DFT results

| crystal | symmetry | case | functional | remark | result | observed |
|---|---|---|---|---|---|---|
| Cl₃Cs₂I₃Pb₂ | P4̄m2 | - | DFT (PBEsol) | - | formation energy -1.5 eV/atom | - |
| GeO₇SiY₂ | Cm | - | SevenNet-l3i5 (machine-learned potential) | - | shear modulus (Hill average) 50.78 GPa; Young's modulus (Hill average) 134.6 GPa; Poisson's ratio (Hill average) 0.326; longitudinal speed of sound in a polycrystal 6.825 km/s; transverse speed of sound in a polycrystal 3.470 km/s; elastic Debye temperature 480.6 K | - |
| Al₂Ga₂InN₅ | R3m | -1.5% uniaxial strain along [1-100] | DFT (PBEsol) | - | theoretical smallest direct gap 0.921 eV | - |
| CdS₂Zn | P4̄m2 | at 4.5 GPa | DFT (PBEsol) | - | static dielectric constant 9 | - |
| AsBi | R3m | - | revPBE | - | formation energy 0.0 eV/atom | - |
| MnFeCo3Pd3 | Pmmm | +3% shear strain between [100] and [001] | PET-OMat-S (machine-learned potential) | - | energy relative to the unstrained cell 3.920 meV/atom; shear stress 3.197 GPa | - |
| C₅PbSi₅Sn | Pm | - | SevenNet-l3i5 (machine-learned potential) | - | formation energy 0.2 eV/atom | - |
| CdS | P63mc | - | DFT (r2SCAN) | without LO-TO splitting | highest zone-center phonon frequency 296 cm-1 | CdS (F-43m): highest zone-centre phonon = 246 cm⁻¹ (film, 4.1 nm, 100 K, in situ resonant Raman) |
| InN₅Sc₄ | R3̄m | - | DFT (LDA) | - | formation energy -1.9 eV/atom | - |
| BiCl₄Li | - | sheet | LAK | - | ionization energy 7.9 eV | - |
| Ba3ZrTi2O9 | Cmm2 | +0.8% biaxial strain in the (100) plane | PET-MAD-S 1.6 (machine-learned potential) | - | volume 14 Å³/atom | - |
| La2FeVO6 | P4/mmm | - | PBE+U | - | net magnetic moment 0.7 μB/atom | - |
| MoS₄W | - | sheet, +1.5% uniaxial strain along a shortest lattice vector | DFT (PBEsol) | - | energy relative to the unstrained cell 2.527 meV/atom; uniaxial stress, positive in tension 1.977 N/m | - |
| CsF₄Ga | I4̄m2 | - | GW (G0W0 from PBE) | - | theoretical band gap 9.6 eV | - |
| GaLiP₂Sr | I4̄m2 | +1% uniaxial strain along [110] | DFT (PBEsol) | - | lattice constant a 3.902 Å; lattice constant c 12.68 Å; density 3.890 g/cm³; mean distance to the nearest neighbour 2.602 Å; shortest distance from Sr to its first shell of neighbours 3.222 Å; longest distance from Sr to its first shell of neighbours 3.254 Å | - |
| GaIn₃Sb₄ | R3m | - | DFT (r2SCAN) | - | formation energy -0.2 eV/atom | - |
| Cr2PBr2I | Pmm2 | spins alternating (110) planes | rev-vdW-DF2 | - | net magnetic moment 0.0 μB/atom | - |
| Ga₃InSSe₃ | P3m1 | +4.5% uniaxial strain along [1-100], other dimensions held | PBE+D3(BJ) | - | mean distance to the nearest neighbour 2.498 Å; shortest distance from S to its first shell of neighbours 2.417 Å; longest distance from S to its first shell of neighbours 2.471 Å | - |
| CaO₄ScY | I4mm | - | DFT (PBEsol) | doubtful: it includes the strain energy of another functional's geometry | formation energy -3.4 eV/atom | - |
| CdSnO2 | P4/nmm | at 1.5 GPa | DFT (LDA) | - | volume 15 Å³/atom | - |
| NbO₅Ta | Cm | - | DFT (r2SCAN) | - | volume 17 Å³/atom | - |
| CoCu₂Pt₂ | R3m | -3% uniaxial strain along [11-20] | PET-OMat-S (machine-learned potential) | - | energy relative to the unstrained cell 10.67 meV/atom; uniaxial stress, positive in tension -9.024 GPa | - |
| Ge₄SiSn₃ | P3m1 | -0.5% biaxial strain in the (11-20) plane | GFN1-xTB (tight binding) | - | volume 27 Å³/atom | - |
| Li3Ta2NbO9 | P-3m1 | - | HSE06@PBE | - | theoretical band gap 3.8 eV | - |
| GaO₄V | Cmmm | - | GW (G0W0 from PBE) | - | theoretical band gap 1.5 eV | - |
| AuPd₂ | Immm | +6.75% shear strain between [100] and [010] | PET-MAD-S 1.6 (machine-learned potential) | without LO-TO splitting | highest zone-center phonon frequency 183 cm-1 | - |
| H₈Li₃N₄Tl | I4̄ | - | DFT (r2SCAN) | - | theoretical band gap 2.0 eV | - |
| PbSi | I-4m2 | - | DFT (LDA) | - | theoretical band gap 0.0 eV | - |
| Cs2AgBiCl6 double perovskite | Fm-3m | -1.2% biaxial strain in the (111) plane | PW91 | - | theoretical band gap 1.7 eV | unstrained Cs2AgBiCl6 (cubic double perovskite, Fm-3m): band gap = 2.77 eV (powder, optical absorption) |
| GeOTi₂ | Cmmm | - | DFT (PBEsol) | - | density of states within about 0.2 eV of the Fermi level 0.365 states/eV per atom; mean Fermi velocity 3.597 10⁵ m/s | - |
| hexagonal Gd2O3 | P-3m1 | +2% biaxial strain in the (0001) plane | WC+U | - | largest spin moment on one atom 6.996 μB | - |
| β1-F₆K₂Th | - | - | DFT (PBEsol) | - | theoretical band gap 6.6 eV | - |